1. Sr2NiCu, (10-10) film, about 7 Å thick (on the ordered crystal's own axes), with Co for the outermost Cu: GGA-PBEsol (remark: doubtful) DOS near E$_{F}$ (about ±0.2 eV) 1.004 states/eV per atom, spin polarization near the Fermi level -31.91 %
2. TaNbN [No. 11], (010) slab, 9.3 Å film: r²SCAN avg. NN distance r$_{NN}$ 2.105 Å, film thickness t from the outermost nuclear positions 7.696 Å, closest atom–atom distance 2.024 Å
3. WGe$_{2}$ [No. 139], Ti$_{W}$, 1 in 9: r²SCAN lattice parameter a 3.325 Å, c-axis length 8.210 Å, avg. dopant–NN distance (10 neighbors) 2.721 Å, volume change per atom 0.420 %
4. CaIrNi [C2/m], neutral Ni-on-Ir antisite, 36-atom cell, from the pure elements: optB88-vdW (remark: doubtful: it includes the strain energy of another functional's geometry) ΔE$_{f}$ 0.45 eV
5. PtAg3Zn4 [P4/mmm]: GGA-PBEsol formation energy -0.19 eV/atom
6. La7LuSi8O28 [P1]: GGA-PBEsol mean electronic dielectric constant ε$_{∞}$ 3.625, n$_{∞}$ (orientational average) 1.904
7. 3R-NbSe2 [R3m]: rVV10 DOS near E$_{F}$ (about ±0.4 eV) 0.758 states/eV per atom
8. CaLaPdAu [No. 216], (110) slab, 7.6 Å film: r²SCAN+SOC E$_{surf}$ 0.82 J/m^2
9. W$_{3}$Mo$_{2}$Ni [No. 38]: PET-OMat-S (machine-learned potential) isotropic shear modulus μ (Hill approximation) 67.41 GPa, VRH-averaged elastic modulus E 185.7 GPa, VRH Poisson's ratio 0.378, polycrystalline longitudinal elastic wave velocity v$_{l}$ 4.850 km/s, polycrystalline transverse sound velocity 2.150 km/s, Debye temperature derived from elastic moduli 291.5 K
10. NaTaN$_{2}$ [No. 122], O$_{N}$, 1 in 16: r²SCAN+D3(BJ) (remark: doubtful: the moment doesn't fit the electron count, so bands are partly filled on this k-mesh) cell spin magnetic moment 0.532 Bohr magnetons, largest on-site spin moment 0.038 Bohr magnetons
11. Sn$_{3}$Ge$_{2}$Se$_{10}$ [No. 2], Ge$_{Sn}^{0}$ (site 2 of 2), 30-atom cell, from the pure elements: rVV10 ΔE$_{f}$ 0.76 eV
12. Ag$_{2}$Al [No. 15], (001) slab, 4.6 Å film: r²SCAN E$_{surf}$ 0.86 J/m^2
13. BaGaAl [No. 187], (11-20) slab, 17.7 Å film: GGA-PBEsol E$_{surf}$ 0.91 J/m^2
14. Hf3Zr2SSe9 [P3m1], neutral Zr-on-Hf antisite (site 1 of 3), 45-atom cell, from the pure elements: MACE-MPA-0+D3(BJ) (machine-learned potential) ΔE$_{f}$ 0.12 eV
15. In$_{2}$PAs [No. 8], (010) slab, 4.2 Å film: SevenNet-l3i5 (machine-learned potential) E$_{surf}$ 0.43 J/m^2
16. LaAlGe [No. 194], Si$_{Al}$, 1 in 12: r²SCAN lattice parameter a 4.283 Å, c-axis length 17.84 Å, avg. dopant–NN distance (3 neighbors) 2.476 Å, volume change per atom -0.404 %
17. L12 MnPt3 [Pm-3m], Pd substituting for Pt, 1 in 24: r²SCAN DOS near E$_{F}$ (about ±0.4 eV) 0.666 states/eV per atom, spin polarization near the Fermi level 12.73 %, cell spin magnetic moment 35.12 Bohr magnetons, largest on-site spin moment 3.991 Bohr magnetons
18. Sr2Au2Ge3 [P21/m]: GGA-PBEsol DOS near E$_{F}$ (about ±0.4 eV) 0.343 states/eV per atom
19. CeRu4Sn6 [I-42m], (001) surface, 14.6 Å thick layer: HSE (remark: doubtful) WF 4.66 eV
20. TlTaSe$_{3}$ [No. 62], (010) slab, 7.2 Å film: HSE12 VBM depth below vacuum 6.25 eV
21. UCuGa [P63/mmc], (10-10) surface, 7.9 Å film: LDA net magnetization 0.68 Bohr magnetons per atom
22. CsMg2Cd2As3 [Pmmm], In substituting for Cd, 1 in 8: GGA-PBEsol (remark: doubtful) energy of substitution 0.50 eV
23. Pd4Ag5 [C2/m], Pt substituting for Pd (next to 8 Ag and 4 Pd), 1 in 16: r²SCAN lattice parameter a 8.906 Å, unit-cell parameter b 4.030 Å, c-axis length 8.486 Å, avg. dopant–NN distance (12 neighbors) 2.829 Å, volume change per atom 0.018 %
24. La$_{2}$O [No. 123], (110) slab, 12.8 Å film: HSE WF 2.37 eV
25. InGeTe$_{2}$ [No. 166]: r²SCAN lattice parameter a 4.307 Å, c-axis length 21.16 Å, D$_{calc}$ 6.487 g/cc, avg. NN distance r$_{NN}$ 3.024 Å, closest atom–atom distance 3.000 Å
26. YInSe$_{3}$ [No. 11]: HSE mean atomic volume 31.3 A^3/atom
27. InGa$_{2}$Al$_{3}$As$_{6}$ [No. 146], Si$_{As}$ (site 2 of 4), 1 in 24: r²SCAN energy of substitution 2.24 eV
28. VO$_{2}$, (110) slab, about 13 Å thick, with Se for the outermost O: GGA-PBEsol DOS near E$_{F}$ (about ±0.2 eV) 0.463 states/eV per atom, spin polarization near the Fermi level 90.19 %, largest on-site spin moment 1.058 Bohr magnetons
29. ScTi$_{3}$ [No. 59], V$_{Ti}^{0}$ (site 1 of 2), 32-atom cell, Ti-rich: r²SCAN+D3(BJ)-ATM ΔE$_{f}$ 2.52 eV
30. Sr$_{3}$V$_{2}$O$_{8}$ [No. 5], (100) slab, 13.1 Å film: r²SCAN calculated band gap 3.47 eV; vs measured: bulk Sr3V2O8 (R-3m): band gap = 3.45 eV (powder, 295 K, UV-visible diffuse reflectance)
31. SrMgZn, (001) film, about 8 Å thick (on the ordered crystal's own axes), with Ba for the outermost Sr: r²SCAN WF 2.04 eV
32. Sc$_{10}$Sb$_{3}$As$_{3}$ [No. 189], Sn$_{As}$, 1 in 6: vdW-DF3-opt2 DOS near E$_{F}$ (about ±0.4 eV) 0.832 states/eV per atom